Crystal & Symmetry & Case & Theory & Mean atomic volume [Å³ per atom] & measured \\
\hline
LaLuO3 & P2/m & 1 + 1 superlattice & r2SCAN & 14.7 & - \\
hcp Ag & - & - & SevenNet-l3i5 (machine-learned potential) & 18.1 & volume 17.81 Å³/atom (diffraction) \\
CdNiSn2N4 & I-4 & 1 + 1 superlattice & LAK & 14.9 & - \\
Pd2In3Ga & Pn-3m & - & PBEsol & 20.5 & - \\